First-principles data

r2SCAN meta-GGA run on ordered W0.5Mo0.5STe (Cm), biaxially strained by +0.75% in the (100) plane finished: m_h* (harmonic average over directions) = 1.222 m₀
WC run on Mg3ZnO4 (Pm-3m) finished: computed VBM–CBM gap = 2.24 eV
HSE06@PBE run on Au3PS3 (R3c) finished: computed minimum direct band gap = 2.648 eV
DFT (PBE) run on WN (tungsten nitride) (P63mc), pressure: 8 GPa finished: lattice parameter along the a axis = 2.884 Å, unit-cell edge length c = 6.420 Å, D_calc = 14.21 g cm⁻³, average nearest-neighbor distance ⟨d_NN⟩ = 1.987 Å; vs measured: WN (hexagonal, P-6m2) at ambient pressure: density 15940 kg/m³
DFT-LDA run on Ca2CdCuS4 (P4/mmm) finished: computed VBM–CBM gap = 0.00 eV
DFT (PBE) run on ScKSTe (R3m) finished: cell volume per atom = 27.8 Å³/atom
DFT (PBEsol) run on MnFePtNi9 intermetallic (Amm2), +4.5% strain along the [100] axis, no transverse cell relaxation finished: net magnetic moment μ = 1.02 μB/atom
DFT (PBE) run on PdRuSi2 (palladium ruthenium silicide) (P21/m), biaxially strained by +1% in the (001) plane finished: lattice parameter along the a axis = 5.701 Å, lattice parameter b = 3.154 Å, unit-cell edge length c = 6.427 Å, D_calc = 7.579 g cm⁻³, average nearest-neighbor distance ⟨d_NN⟩ = 2.441 Å, minimum distance from Si to its nearest neighbors = 2.419 Å
DFT-LDA run on ordered W0.5Mo0.5Se2 (P-6m2), -2.25% [0001] uniaxial strain finished: computed VBM–CBM gap = 0.63 eV; vs measured: W0.5Mo0.5Se2 (monolayer, P63/mmc): optical gap 1.57 eV (monolayer, 300 K, photoluminescence)
DFT (PBEsol) run on Pb3MgS4 (lead magnesium sulfide) (R-3m) finished: cell volume per atom = 23.6 Å³/atom
r2SCAN meta-GGA run on NaCl-type ScS, biaxially strained by +0.75% in the (110) plane finished: cell volume per atom = 17.8 Å³/atom; vs measured: unstrained ScS (Fm-3m): volume 17.23 Å³/atom (diffraction)
DFT (PBE) run on GaAlAsBi (R3m) finished: cell volume per atom = 28.5 Å³/atom
DFT (PBE) run on GaAl2P2As (P3m1), biaxially strained by +1.5% in the (10-10) plane finished: m_e* = 0.37 m₀
DFT (PBE) run on hcp Al (P63/mmc), -2.4% (0001) biaxial strain, out-of-plane dimension fixed finished: average nearest-neighbor distance ⟨d_NN⟩ = 2.788 Å, minimum distance from Al to its nearest neighbors = 2.788 Å, maximum distance from Al to its first-shell neighbors = 2.850 Å
SevenNet-l3i5 (machine-learned potential) run on W6AlSi (tungsten aluminum silicide) (Pm-3) finished: cell volume per atom = 15.7 Å³/atom
PBE+D3(BJ) run on tetragonal GaAgS2 finished: computed minimum direct band gap = 1.089 eV; vs measured: band gap 2.76 eV (chalcopyrite)
DFT (PBE) run on 2H-AlAuO2, biaxially strained by -1% in the (0001) plane finished: computed VBM–CBM gap = 0.61 eV
rVV10 run on AuCd (Pm-3m), on the lattice of AuZn (remark: without LO-TO splitting) finished: maximum zone-center phonon frequency (no LO-TO splitting) = 173 cm⁻¹
optB86b-vdW run on RuFeAl2 intermetallic (P4/mmm) (remark: doubtful) finished: largest single-site spin moment (m_max) = 0.816 μB
r2SCAN meta-GGA run on Sc3InN4 (P21/m) finished: cell volume per atom = 11.8 Å³/atom
DFT (PBEsol) run on InGaAlN3 (Cmc21) finished: cell volume per atom = 12.3 Å³/atom
SevenNet-0 (machine-learned potential) run on LuNi2Ga2C (lutetium nickel gallium carbide) (I4/mmm) finished: cell volume per atom = 14.6 Å³/atom
PBE+D3(BJ) run on AlBNP (P-6m2) finished: E_form = -0.43 eV per atom
PBE+D4 run on trigonal Te (P3121) finished: isotropic shear modulus μ (Hill approximation) = 24.52 GPa, Young's modulus (Voigt–Reuss–Hill average) = 60.65 GPa, c11 = 58.61 GPa, c12 = 13.67 GPa, c13 = 34.32 GPa, c33 = 84.96 GPa; vs measured: shear modulus 16.7 GPa (A8), Young's modulus 43 GPa (trigonal), C11 32.7 GPa (trigonal, single crystal), C12 8.45 GPa (single crystal), C13 25.7 GPa (single crystal), C33 70.8 GPa (single crystal)